Simulation summary

tetragonal MgCd2As2 (space group I41/acd) by HSE06 -> computed direct gap E_g^dir 0.71 eV
tetragonal ordered TlIn1.5Ga1.5Te7 (space group I-4) by HSE06 -> computed direct gap E_g^dir 1.54 eV
CsBeB3O6 (space group Pna21) by HSE06 -> computed direct gap E_g^dir 7.21 eV
GeSiBr (space group P-3m1) by HSE06 -> computed direct gap E_g^dir 1.63 eV
triclinic MgIn4P4Te (space group P1) by r2SCAN+rVV10 -> computed direct gap E_g^dir 1.35 eV
orthorhombic gallium(II) oxide (GaO) (space group Imm2) by HSE06 -> computed direct gap E_g^dir 2.84 eV
orthorhombic In4S3 (space group Pnnm) by HSE06 -> computed direct gap E_g^dir 1.13 eV
NaSbS2 (space group R-3m) by HSE06 -> computed direct gap E_g^dir 1.76 eV, computed fundamental gap including spin–orbit effects 1.46 eV [measured: NaSbS2 (alloy, Fm-3m): smallest direct gap 2.0 eV (film, optical absorption); NaSbS2 (monoclinic, C2/c): band gap 1.73 eV (powder, 300 K, UV-Vis diffuse reflectance)]